First-principles data

| Crystal | Space group | Case | Functional | Remark | Result | experiment |
|---|---|---|---|---|---|---|
| monoclinic K2MgGeSeS3 | Cm | - | r2SCAN | - | E_f -1.2 eV per atom | - |
| triclinic Cu2TeI3Br3 | P1 | - | PET-OMat-S+D3(BJ) (machine-learned potential) | - | Hill shear modulus 8.78 GPa; Hill Young's modulus EH 22.72 GPa; largest normal-mode wavenumber at the simulation cell's Brillouin-zone center 202.7 cm-1; mixing energy relative to Cu2TeBr6 and Cu2TeI6 in the R-3 structure 2.407 meV/atom; Poisson's ratio (Hill) 0.294 | - |
| orthorhombic HfGe2 | Cmcm | under biaxial strain of +1.5% in the (001) plane | PBEsol | - | average volume per atom 18 Å^3/atom | unstrained HfGe2 (Cmcm): volume 18.03 Å³/atom (diffraction) |
| monoclinic LuB | P21/m | - | MS-PBEl | - | average volume per atom 17 Å^3/atom | - |
| trigonal NiSe2 | P-3m1 | - | LDA | - | DOS within ~0.4 eV of EF 0.474 states/eV per atom; largest normal-mode wavenumber at the simulation cell's Brillouin-zone center 275.1 cm-1 | - |
| rhombohedral MgCd5Se6 | R3 | - | PBEsol | - | computed VBM–CBM gap 0.8 eV | - |
| orthorhombic In4GaP3Sb2 | Imm2 | - | PET-OMat-S (machine-learned potential) | without LO-TO splitting | highest optical phonon frequency at Γ 295 cm-1 | - |
| cubic ScNbRh4 | F-43m | - | WC | - | DOS within ~0.2 eV of EF 1.262 states/eV per atom | - |
| monoclinic La4S2TeSeH4 | C2/m | under biaxial strain of +1.5% in the (010) plane | DSH+SOC | - | computed VBM–CBM gap 2.9 eV | - |
| cubic Cd6ZrO8 | Fm-3m | - | r2SCAN | - | conduction-band effective mass 0.21 m0 | - |
| orthorhombic SnSiGe2 | Pmm2 | P = 3 GPa | HSEsol | - | average volume per atom 23 Å^3/atom | - |
| orthorhombic NaLiCa2AsP | Pmm2 | superlattice with 1/1 periodicity | r2SCAN | - | calculated density 2.376 g/cm^3; average distance from each atom to its closest neighbor 2.869 Å; lattice parameter a 4.725 Å; b 4.762 Å; cell parameter along the c axis 6.709 Å; mean nearest-neighbour (NN) distance of sodium for a coordination number of 4 2.937 Å | - |
| LaAu5F8 | I-4m2 | - | HSE06 | - | calculated density 7.529 g/cm^3; average distance from each atom to its closest neighbor 2.073 Å; lattice parameter a 9.148 Å; cell parameter along the c axis 6.725 Å; average of the 4 shortest interatomic distances from the Au site 2.506 Å | - |
| tetragonal BaPtSn3 | I4mm | - | LDA | - | DOS within ~0.2 eV of EF 0.322 states/eV per atom | - |
| rhombohedral Mg2Pb2SnS5 | R3m | -2.4% strain applied along the [0001] axis | vdW-DF-C09 | - | strain energy per atom 3.015 meV/atom; tension-positive uniaxial stress -1.692 GPa | - |
| LiSc2TaO6 | R3 | +0.75% biaxial strain in the (0001) plane | PBEsol | - | average volume per atom 12 Å^3/atom | - |